Q: What does hybrid DFT (HSE06) give for Ga<sub>3</sub>InP<sub>3</sub>Sb in R3m?
A: The ΔH<sub>f</sub> is -0.34 eV per atom.

Q: What does optB88-vdW give for TiW<sub>3</sub> in Ama2 (remark: doubtful: it includes the strain energy of another functional's geometry)?
A: The ΔH<sub>f</sub> is 0.03 eV per atom.

Task: estimate the DFT (r2SCAN) result for GeTa<sub>3</sub>C<sub>3</sub>Sn in Amm2.
Answer: ΔH<sub>f</sub> 0.28 eV per atom

Q: What does rev-vdW-DF2 give for Hf<sub>3</sub>Se<sub>3</sub>S<sub>2</sub>Te in P1?
A: The ΔH<sub>f</sub> is -1.43 eV per atom.

Q: What does hybrid DFT (HSE06) give for TiZr<sub>2</sub>Te<sub>6</sub> in C2/m (remark: doubtful: it includes the strain energy of another functional's geometry)?
A: The ΔH<sub>f</sub> is -0.98 eV per atom.

Task: estimate the DFT-LDA result for Y3Al in Pm-3m.
Answer: ΔH<sub>f</sub> -0.23 eV per atom

Q: What does DFT (PBEsol) give for CuCo<sub>2</sub>Hf in P4/mmm?
A: The ΔH<sub>f</sub> is -0.22 eV per atom.

Q: What does DFT-LDA give for Ni<sub>3</sub>Mo in R-3m (remark: doubtful: it includes the strain energy of another functional's geometry)?
A: The ΔH<sub>f</sub> is 0.15 eV per atom.

Task: estimate the DFT-LDA result for D022-type AlNi<sub>3</sub>.
Answer: ΔH<sub>f</sub> -0.44 eV per atom
Experimentally, AlNi3 (Pm-3m) has a formation enthalpy of -160 kJ/mol, or -0.42 eV per atom (give or take 0.017, at room temperature, by solution calorimetry).

Task: estimate the r²SCAN+D3(BJ) result for AgSbSn in Pmc21 (remark: doubtful: it includes the strain energy of another functional's geometry).
Answer: ΔH<sub>f</sub> 0.12 eV per atom

Task: estimate the PET-OMat-S (machine-learned potential) result for RhSrGeSi<sub>2</sub> in I4mm.
Answer: ΔH<sub>f</sub> -0.58 eV per atom

Q: What does DFT (PBEsol) give for MnTiBaSb<sub>2</sub>O in Pmmm?
A: The ΔH<sub>f</sub> is -1.13 eV per atom.

Task: estimate the DFT (r2SCAN) result for PtV<sub>2</sub>Si<sub>2</sub> in Immm.
Answer: ΔH<sub>f</sub> -0.51 eV per atom

Q: What does DFT (r2SCAN) give for NiPtAgW in I-4m2?
A: The ΔH<sub>f</sub> is 0.28 eV per atom.

Q: What does DFT (PBEsol) give for In<sub>2</sub>Mn in P4/mmm?
A: The ΔH<sub>f</sub> is 0.12 eV per atom.

Task: estimate the hybrid DFT (HSE06) result for In2GaAlAs4 (indium gallium aluminum arsenide) in P3m1.
Answer: ΔH<sub>f</sub> -0.42 eV per atom